Simulation summary

With PET-OMat-S (machine-learned potential), we obtain for a (112̄0)-oriented TiWC₂ surface in No. 166 (6.1 Å thick film) a surface formation energy of 2.65 J/m².
With rev-vdW-DF2, we obtain for a 2D sheet of tetragonal barium tin tetrafluoride (2L) an electron affinity (EA) of 2.26 eV.
With PBEsol, we obtain for Sb substituting for Se in Mg6S5Se in P3m1 (1 in 4) a unit-cell edge length a of 4.028 Å, a lattice parameter c of 19.94 Å, a mean distance between the dopant and its 4 nearest neighbours of 2.726 Å and a ΔV_atom/V_atom of 1.004 %.
With r²SCAN, we obtain for a (110)-oriented ordered InP₀.₅As₀.₅ surface in No. 122 (12.9 Å thick film) a calculated min. direct gap of 1.149 eV.
Calculations on a neutral interstitial Cu atom in In₆PAs₃Sb₂ in No. 25 (24-atom supercell) with LDA yield a maximum change in position of a host atom of 0.166 Å.
Measurements on IrNb3 (Pm-3n) find a volume of 16.92 Å³/atom (diffraction). Calculations on A15 IrNb₃ with PW91 yield a V/N of 17.5 Å^3/atom.
With PBE, we obtain for the (10-10) surface of wurtzite InP in P63mc (7.3 Å film) a ⟨dNN⟩ of 2.519 Å, a slab thickness between the outermost nuclei of 5.435 Å and a minimum distance between any two atoms of 2.480 Å.
With PBE, we obtain for a (010)-cut slab of CuCoSi₂ (thickness: approx. 12 Å, indexing: ordered cell, substitution: Li for outermost Cu) a work function of 2.54 eV.